Compound	Space group	Case	Theory	Remark	Result	experiment
LuGe2TaO6	P4/mmm	-	GGA-PBE	doubtful: it includes the strain energy of another functional's geometry	ΔE$_f$ -1.9 eV atom⁻¹	-
Ta3VO10	Pm	+2.4% biaxial strain in the (001) plane	AM05	-	computed band-gap energy 1.4 eV	-
BaB$_2$S$_4$	Cc	under biaxial strain of +2.4% in the (100) plane, other dimensions fixed	GGA-PBEsol	-	mean nearest-neighbour (NN) spacing 2.042 Å; minimum distance from Ba to its nearest neighbors 3.224 Å; longest Ba bond length in the first coordination shell 3.453 Å	-
ZnSnO$_2$ (zinc tin oxide)	-	2D form	DFT-LDA	-	electron affinity 3.1 eV	-
VSnS4	P3m1	-0.75% biaxial strain in the (0001) plane	DFT-LDA	-	max. atomic spin moment m$_s$ 1.102 μB	-
monoclinic KO$_3$Cl	-	-	LAK	-	mean atomic volume 16 Å³/atom	volume = 17.05 Å³/atom (diffraction)
Ba$_4$Fe$_2$In$_2$O$_9$ (barium iron indium oxide)	Fmmm	-	PBE+U	-	max. atomic spin moment m$_s$ 3.640 μB	-
simple cubic elemental bismuth	-	at a pressure of 3 GPa	GGA-PBE	-	DOS within ~0.2 eV of E$_F$ 0.546 states/eV per atom; mean Fermi speed 17.11 10⁵ m/s	-
La$_2$FeScO$_6$ (lanthanum iron scandium oxide)	R$\bar{3}$	uniaxially strained by +3% along [0001]	LDA (VWN)	doubtful: so small a gap may close between the k-points	computed band-gap energy 0.1 eV	-
cobalt monogermanide	R$\bar{3}$m	(11$\bar{2}$0) plane strained biaxially by +0.5%	GGA-PBEsol	-	DOS within ~0.2 eV of E$_F$ 0.824 states/eV per atom; mean Fermi speed 3.478 10⁵ m/s; spin polarization near the Fermi level -19.55 %; max. atomic spin moment m$_s$ 0.275 μB; elastic strain energy 0.472 meV per atom; average in-plane stress (tensile positive) 1.393 GPa	-
ordered Ta$_{0.5}$Nb$_{0.5}$N	P$\bar{6}$m2	sheared by +3.6% between the [1$\bar{1}$00] and [0001] axes	r²SCAN	-	computed band-gap energy 0.0 eV	-
ordered Ga$_{0.4}$Al$_{0.6}$Sb$_{0.2}$As$_{0.8}$	I$\bar{4}$m2	-	PET-OMat-S (machine-learned potential)	-	ΔE$_f$ -0.3 eV atom⁻¹	-
Sr$_2$Hf$_2$O$_5$Te	I422	at a pressure of 6 GPa	rev-vdW-DF2	-	computed lowest direct band-gap energy E$_{dir}$ 1.808 eV	-
AuTlTe$_2$ (gold thallium telluride)	I$\bar{4}$m2	(001) plane strained biaxially by -0.75%	MACE-MPA-0 (machine-learned potential)	-	elastic strain energy 0.095 meV per atom; average in-plane stress (tensile positive) -0.067 GPa	-
HfTiO4	I-4m2	+1.6% biaxial strain in the (001) plane	MACE-MPA-0 (machine-learned potential)	without LO-TO splitting	maximum zone-center phonon frequency (no LO-TO splitting) 571 cm⁻¹	-
Pb$_2$TiSnO$_6$ (lead titanium tin oxide)	P4mm	-	DFT-LDA	doubtful: it includes the strain energy of another functional's geometry	ΔE$_f$ -2.2 eV atom⁻¹	-
Li7Ag2N3	R-3m	-	MACE-MPA-0+D3(BJ) (machine-learned potential)	-	K$_0$ 71 GPa	-
sodium fluoride	F$\bar{4}$3m	-	optB88-vdW	-	energy relative to the rock-salt phase 135.8 meV per atom	-
Ga2AlPSb2	P3m1	-	PET-OMat-S (machine-learned potential)	-	mean atomic volume 27 Å³/atom	-
Nb$_7$Co$_6$ mu phase	-	(0001) plane strained biaxially by +1.5%	GGA-PBE	-	mean atomic volume 15 Å³/atom	-
LaFe$_3$Si$_2$ (lanthanum iron silicide)	P6/mmm	-	GGA-PBE	-	total magnetic moment per atom 0.0 Bohr magnetons per atom	-
ordered AlP$_{0.25}$As$_{0.75}$	Pc	-	PBE0	doubtful: it includes the strain energy of another functional's geometry	total-energy difference E − E(ordered I$\bar{4}$2m) 0.784 meV per atom	-
MgZnO2	P3m1	+1.5% uniaxial strain along [0001]	GGA-PBEsol	-	computed band-gap energy 1.5 eV	Mg0.5Zn0.5O (alloy): band gap = 4.5 eV (film)
corundum-type dititanium trioxide	R$\bar{3}$c	-	GGA-PBEsol	-	density ρ 4.679 g/cm3; mean nearest-neighbour (NN) spacing 1.999 Å; unit-cell parameter a 5.044 Å; c 13.89 Å; average Ti-site bond length (6 nearest neighbors) 2.028 Å	density = 4.6 g/cm³ (hexagonal, theoretical density), a = 5.148, c = 13.636 Å (298 K)
ReMoO6	P4/mmm	at 7.5 GPa	PET-MAD-S 1.6 (machine-learned potential)	-	mean atomic volume 13 Å³/atom	-
Zr$_3$N$_2$O$_3$	Cmc2$_1$	(100) plane strained biaxially by +2%	GGA-PBEsol	-	mean atomic volume 14 Å³/atom	-
InBiSb$_4$Se$_6$Te$_3$	-	2D form	r2SCAN+D4	doubtful	electron affinity 4.7 eV	-
ordered Hf$_{0.5}$Ti$_{0.5}$WMo	Imm2	(001) plane strained biaxially by -1%	GGA-PBEsol	-	unit-cell parameter a 5.176 Å; length of lattice vector b 5.244 Å; c 7.525 Å; density ρ 12.78 g/cm3; mean nearest-neighbour (NN) spacing 2.751 Å; minimum distance from W to its nearest neighbors 2.618 Å	-
ordered Cd$_{0.75}$Zn$_{0.25}$Te	Pm	-	r²SCAN	-	average electron effective mass 0.10 mₑ	-
Fe$_4$CoNi intermetallic	Pm	sheared by +6.75% between the [100] and [010] axes	MEAM (force field)	-	elastic strain energy 9.668 meV per atom; stress in shear 3.899 GPa	-
Pt5InP	P4/mmm	-0.5% biaxial strain in the (110) plane	GGA-PBE	-	unit-cell parameter a 3.993 Å; c 7.042 Å; density ρ 16.59 g/cm3; mean nearest-neighbour (NN) spacing 2.554 Å; minimum distance from In to its nearest neighbors 2.811 Å; longest In bond length in the first coordination shell 2.896 Å	unstrained Pt5InP (tetragonal 1-5-1 layered structure, P4/mmm): a = 3.947, c = 6.974 Å (300 K, synchrotron powder XRD)
MnFeAu$_2$ intermetallic	Pmmm	-	GGA-PBEsol	-	total magnetic moment per atom 0.0 Bohr magnetons per atom	-